Computed values

Formula, Symmetry, System, Method, Remark, Result, expt.
Li₂Be₅P₄, P4̄2m, element: P, r²SCAN-L, -, mean shielding of ³¹P 766 ppm; spread of ³¹P's shielding between its sites 0 ppm, -
V₂O₅, C2/m, no spin, r²SCAN+D4, -, volume 12.6 Å³/atom, V2O5 (Pmmn): volume = 12.91 Å³/atom (diffraction)
LiVO2, C2/m, temperature: 300, r²SCAN+U, without scattering by spins, lattice thermal conductivity in its best direction at 300 K by the Boltzmann equation in r2SCAN+U 11.78 W/(m K); mean lattice thermal conductivity with one isotope of each element at 300 K by the Boltzmann equation in r2SCAN+U 9.74 W/(m K); lattice thermal conductivity along a at 300 K by the Boltzmann equation in r2SCAN+U 11.71 W/(m K); lattice thermal conductivity along b at 300 K by the Boltzmann equation in r2SCAN+U 11.78 W/(m K); lattice thermal conductivity along c at 300 K by the Boltzmann equation in r2SCAN+U 6.24 W/(m K), -
Hf₂ZrN₄, R3̄m, temperature: 300, DFT (r2SCAN), -, lattice thermal conductivity along c at 300 K by the Boltzmann equation in r2SCAN 5.46 W/(m K), -
Hg₂As₃P, P2₁2₁2₁, temperature: 300, Boltzmann equation in r²SCAN, -, "mean lattice thermal conductivity at 300 K by the Boltzmann equation in r2SCAN 0.55 W/(m K); lattice thermal conductivity in its worst direction at 300 K by the Boltzmann equation in r2SCAN 0.51 W/(m K); ratio of the best direction's lattice thermal conductivity to the worst's at 300 K by the Boltzmann equation in r2SCAN 1.17; mean width of the phonons, as a share of their frequency, at 300 K by the Boltzmann equation in r2SCAN 4.00 %; share of the lattice thermal conductivity that is tunnelling between modes at 300 K by the Boltzmann equation in r2SCAN 15.32 %", -
Ti₅WO₁₃, P1̄, -, hybrid DFT (HSE06), -, formation energy -2.94 eV/atom, -
Sc₂O, P4₂/mnm, -, DFT (r2SCAN), -, density 3.82 g/cm³; energy above competing phases 58 meV/atom; cohesive energy 5.72 eV/atom; states at Fermi level 0.71 per eV per atom, -
Hg₃Te₂I₂(101) surface, C2, -, r²SCAN+rVV10, -, surface energy 0.19 J/m2, -
MnZnAl₃Sb₃Te₂, R3m, -, hybrid DFT (HSE06), -, computed least direct gap 1.62 eV, -
LiCuAs₂, Pna2₁, "temperature: 300, mass of: Li, mass: 23.0", "Boltzmann equation in r²SCAN, with Li's mass set to 23", -, "share of the lattice thermal conductivity that is tunnelling between modes at 300 K by the Boltzmann equation in r2SCAN, with one element's mass changed 9.33 %; share of the heat-carrying phonons' scattering that is by four-phonon collisions at 300 K by the Boltzmann equation in r2SCAN, with one element's mass changed 8.2 %; free path beyond which half of the heat is carried at 300 K by the Boltzmann equation in r2SCAN, with one element's mass changed 41.3 nm; lattice thermal conductivity along a at 300 K by the Boltzmann equation in r2SCAN, with one element's mass changed 2.08 W/(m K); lattice thermal conductivity along b at 300 K by the Boltzmann equation in r2SCAN, with one element's mass changed 2.37 W/(m K); lattice thermal conductivity along c at 300 K by the Boltzmann equation in r2SCAN, with one element's mass changed 2.36 W/(m K)", -
LaTaO₄, C2/c, -, HSEsol, -, computed band gap 5.58 eV, -
K₄Ba₃Bi₇O₂₁, R3, -, r²SCAN+rVV10, -, least plasma energy over polarisations 3.22 eV; ratio of the second-greatest to the greatest of the three principal plasma energies 1; share of sunlight that a flat surface absorbs 60 %; transmittance of daylight through a film 200 nm thick 9 %; plasmonic quality −ε1/ε2 at 555 nm 0.00; reflectance at 555 nm 10 %, -
Ruddlesden-Popper Sr2TiO4, I4/mmm, -, hybrid DFT (HSE06), -, computed least direct gap 3.71 eV, -
GaSbTe, Pnma, "temperature: 600, bands: hse06, carriers: electrons, doping: 19", strained cells' stresses (r²SCAN), -, "longitudinal modulus, as AMSET was given it 48 GPa", -
ZrIrIn, P-62m, (30-32) surface, DFT (r2SCAN), -, surface energy 1.61 J/m2, -
Pb2LuTaO6, R3, -, DFT (r2SCAN), -, bulk modulus 105 GPa, -
MgAl2SiAs4, I-42m, temperature: 300, Boltzmann equation in r²SCAN, -, "mean lattice thermal conductivity in r2SCAN at 300 K 36.8 W/(m K); lattice thermal conductivity in its worst direction at 300 K by the Boltzmann equation in r2SCAN 36.62 W/(m K); ratio of the best direction's lattice thermal conductivity to the worst's at 300 K by the Boltzmann equation in r2SCAN 1.02; mean width of the phonons, as a share of their frequency, at 300 K by the Boltzmann equation in r2SCAN 0.42 %; share of the lattice thermal conductivity that is tunnelling between modes at 300 K by the Boltzmann equation in r2SCAN 0.21 %", -
monoclinic YNiO₃, -, -, r²SCAN+U, -, density 6.13 g/cm³; energy above competing phases -18 meV/atom, -
KSr₂Hg₂V₃O₁₂, I4₁/acd, -, DFT (r2SCAN), -, formation energy -2.36 eV/atom, -
WMoS₄, P6̄m2, carriers: holes, "a model fitted to full electron-phonon transport (PBEsol, on bands fitted to HSE06's)", -, "best power factor with holes, as a mean over directions, by a model fitted to full matrix elements 28 μW/(cm K²)", -
Ba₂AlNbO₆, Fm3̄m, "temperature: 300, grain: 20", DFT (r2SCAN), -, lattice thermal conductivity along c at 300 K by the Boltzmann equation in r2SCAN 8.66 W/(m K), -
CsNaSn₂Sb₂, P3m1, "temperature: 600, bands: hse06, doping: 19", "Boltzmann transport with scattering in proportion to the density of states (r²SCAN's bands fitted to HSE06's, with spin-orbit coupling)", -, "Seebeck coefficient with 10¹⁹ electrons per cm³ at 600 K, with scattering in proportion to the density of states -257 μV/K; Seebeck coefficient with 10¹⁹ holes per cm³ at 600 K, with scattering in proportion to the density of states 154 μV/K", -
Ti₂PoO₆, P1̄, -, hybrid DFT (HSE06), -, formation energy -2.46 eV/atom, -
CsBaP, P4/nmm, -, hybrid DFT (HSE06), -, computed band gap 1.75 eV, -